Simulation summary

orthorhombic ScCoIr2B2 (Cccm), biaxially strained by -1% in the (010) plane; GGA-PBEsol; lowest Γ-point phonon frequency excluding acoustic modes (imaginary reported as negative) -81.29 1/cm
monoclinic ZrW2S5Se (Cm), biaxially strained by +0.75% in the (001) plane; r2SCAN+rVV10; lowest Γ-point phonon frequency excluding acoustic modes (imaginary reported as negative) 58.49 1/cm
trigonal SrMgIn2Zn2 (P-3m1); PET-OMAD-S (machine-learned potential); lowest Γ-point phonon frequency excluding acoustic modes (imaginary reported as negative) 47.42 1/cm
cubic HfNiCuIn (F-43m), -3% biaxial strain parallel to (001), zero out-of-plane strain; GGA-PBEsol; lowest Γ-point phonon frequency excluding acoustic modes (imaginary reported as negative) 153.5 1/cm
Cs2TeO4 (I4/mmm); r²SCAN; lowest Γ-point phonon frequency excluding acoustic modes (imaginary reported as negative) 78.10 1/cm; orientationally averaged electronic relative permittivity εr,∞ 3.701; zero-frequency electronic refractive index (directional average) 1.924; birefringence n∥ − n⊥ relative to the optic axis -0.170
ScGa2Al2N5 (R3m), +1% biaxial strain in the (0001) plane, other dimensions held; GGA-PBEsol; lowest Γ-point phonon frequency excluding acoustic modes (imaginary reported as negative) 67.10 1/cm
hexagonal NbIrZn (P-6m2); GAM; lowest Γ-point phonon frequency excluding acoustic modes (imaginary reported as negative) -27.01 1/cm
Li2O (Fm-3m), +4.5% uniaxial strain along [001], other dimensions held; BLYP; lowest Γ-point phonon frequency excluding acoustic modes (imaginary reported as negative) 374.6 1/cm; orientationally averaged electronic relative permittivity εr,∞ 2.782; zero-frequency electronic refractive index (directional average) 1.668; birefringence n∥ − n⊥ relative to the optic axis -0.001; vs measured: unstrained Li2O (Fm-3m): electronic permittivity = 2.68 (infrared reflectivity); unstrained Li2O (cubic, Fm-3m): refractive index = 1.644 (at 589 nm, 298 K)